Computed values

compound & symmetry & case & theory & remark & result & experiment \\
\hline
HfTiN2 & P4/mmm & W substituting for Ti, 1 in 8 & MACE-MPA-0 (machine-learned potential) & - & substitutional energy 3.31 eV & - \\
CuNaO2(010) & C2/m, no. 12 & 8.3 Å thick film & WC & doubtful: it includes the strain energy of another functional's geometry & surface formation energy 1.70 J/m^2 & - \\
AlNi(10-10) & R-3m, no. 166 & 8.7 Å thick film & PBE & - & surface formation energy 1.41 J/m^2 & - \\
ThCr2Si2-type As2BaRh2(101) & I4/mmm, no. 139 & 11.5 Å thick film & r2SCAN & - & average nearest-neighbor distance ⟨d_NN⟩ 2.580 angstrom; slab thickness d between the centres of the outermost atoms 10.57 angstrom; shortest interatomic distance 2.350 angstrom & - \\
PdNiGe2 & Pmn21 & (100) surface, 3.5 Å film & LDA & doubtful: it includes the strain energy of another functional's geometry & surface formation energy 1.55 J/m^2 & - \\
CdGaInSe4 & I-4, no. 82 & neutral Li at an interstitial site (Li(i)), 35 atoms/cell & PBE & - & greatest distance moved by any host atom 0.161 angstrom & - \\
Al2AsB2In4Sb7 & Amm2, no. 38 & - & MACE-MPA-0 (machine-learned potential) & - & V/N 28.9 Å³ per atom & - \\
BN & P-6m2, no. 187 & freestanding sheet, 2 monolayers & SCAN & - & theoretical minimum direct band gap 5.077 eV & BN (hexagonal layered, P63/mmc): smallest direct gap = 6.36 eV (film, 300 K, photocurrent excitation spectroscopy) \\
FeNi(001) & Cccm, no. 66 & 8.7 Å thick film & PBE & - & surface formation energy 2.25 J/m^2 & - \\
HLi4N(001) & I4_1/a, no. 88 & 7.4 Å thick film & WC & - & EA 1.38 eV & - \\
InN2Sc & P4/mmm, no. 123 & - & PBEsol & - & B_0 194 GPa & - \\
monoclinic HfO2 & P21/c & (010) surface, 7.7 Å film & r2SCAN & - & valence band maximum below the vacuum level 3.88 eV & - \\
ClF7I3Sb & P1, no. 1 & - & SevenNet-l3i5 (machine-learned potential) & doubtful: it includes the strain energy of another functional's geometry & ΔE_mix vs. P-1 SbI3Cl8 and P-1 SbI3F8 14.38 meV atom⁻¹ & - \\
wurtzite AlN & P6_3mc, no. 186 & - & LDA & - & V/N 10.1 Å³ per atom & volume = 10.43 Å³/atom (diffraction) \\
Si2V & - & (0001)-oriented film, ≈11-Å-thick layer & LDA & doubtful & theoretical E_gap 0.00 eV & - \\
HfGe2Si3N8 & Pm & - & PET-OMat-S (machine-learned potential) & - & E_f -0.77 eV per atom & - \\
B2FeNi(010) & Amm2, no. 38 & 7.0 Å thick film & LDA & - & density of electronic states g(E) within roughly 0.2 eV on either side of the Fermi level 0.641 states/eV per atom; spin polarisation near the Fermi level -27.45 %; largest local magnetic moment (spin contribution) 1.420 μB & - \\
Al4P3As & Amm2 & neutral P vacancy (site 2 of 2), under -1.2% of biaxial strain in the (001) plane, 32-atom cell & LDA & - & average displacement of first-nearest-neighbor atoms away from the defect site -0.142 angstrom; greatest distance moved by any host atom 0.433 angstrom & - \\
Mg2ZnO3 & Immm & N substituting for O (site 1 of 2), 1 in 15 & PBEsol & - & substitutional energy 5.29 eV & - \\
PaSb2 & - & (100)-oriented film, ≈9-Å-thick layer & PBEsol & - & EA 4.26 eV & - \\
C54 Si2Ti(001) & Fddd, no. 70 & 8.5 Å thick film & PBEsol & - & electron work function 3.78 eV & Si2Ti (Fddd): work function = 3.95 eV \\
Pt2GeSi & P21/c & - & r2SCAN+rVV10 & - & density of electronic states g(E) within roughly 0.4 eV on either side of the Fermi level 0.246 states/eV per atom & - \\
α-cristobalite O2Si(001) & P4_12_12, no. 92 & 8.8 Å thick film & r2SCAN & doubtful: it includes the strain energy of another functional's geometry & surface formation energy 2.18 J/m^2 & O2Si (amorphous, fused silica): mean surface energy = 0.3 J/m² (approximate, solid-vapour) \\
Br2CsK2N2O16Rb & C222, no. 21 & - & PBE & - & average distance from Rb to its 12 nearest neighbors 3.211 angstrom & - \\